{"formula": "paraelectric LiNbO3", "sg": "R-3c", "case": "at 4 GPa", "xc": "HSE06@PBE", "computed smallest direct gap [eV]": 4.667, "experimental value": "LiNbO3 (R3c) at ambient pressure: smallest direct gap = 4.12 eV (optical absorption)"}
{"formula": "ordered Sn₀.₅Ge₀.₂₅Si₀.₂₅O₂", "sg": "Cmm2", "case": "-1% biaxial strain in the (001) plane", "xc": "DFT (PBE)", "computed smallest direct gap [eV]": 1.230}
{"formula": "wurtzite MgTe", "sg": "P63mc", "case": "-2.4% biaxial strain in the (0001) plane", "xc": "HSEsol", "computed smallest direct gap [eV]": 3.144, "experimental value": "unstrained MgTe (β, wurtzite, P63mc): band gap = 3.49 eV (direct)"}
{"formula": "h-MgO", "sg": "P63/mmc", "xc": "DFT (LDA)", "computed smallest direct gap [eV]": 3.489, "experimental value": "MgO (magnesia, Fm-3m): band gap = 7.8 eV"}
{"formula": "ordered Si₀.₅Ge₀.₅", "sg": "P3m1", "case": "+2% biaxial strain in the (10-10) plane, other dimensions held", "xc": "GW (G₀W₀@LDA)", "computed smallest direct gap [eV]": 1.021}
{"formula": "ordered Sn₀.₅Si₀.₅O₂", "sg": "Pmn2₁", "case": "+0.5% biaxial strain in the (001) plane", "xc": "HSE06@PBE", "computed smallest direct gap [eV]": 3.471}
{"formula": "Ba₂PbWO₆", "sg": "I4/m", "xc": "DFT (LDA)", "computed smallest direct gap [eV]": 2.028}
{"formula": "Rb₂FBr", "sg": "P4/mbm", "xc": "HSE06@PBE", "computed smallest direct gap [eV]": 4.679}
{"formula": "ordered In₀.₅Ga₀.₅S", "case": "2D form", "xc": "hybrid DFT (HSE06)", "computed smallest direct gap [eV]": 3.196}
{"formula": "ordered Sn₀.₈Ge₀.₂S₀.₂Te₀.₈", "sg": "R3m", "xc": "PBEsol0", "computed smallest direct gap [eV]": 0.924}
{"formula": "MgZnSe2", "sg": "R3m", "xc": "DFT (PBEsol)", "computed smallest direct gap [eV]": 1.699}
{"formula": "alumina", "sg": "R3m", "xc": "HSE06@PBE", "computed smallest direct gap [eV]": 5.999, "experimental value": "Al2O3 (hR10, R-3c): band gap = 8.7 eV (ceramic, >99% purity)"}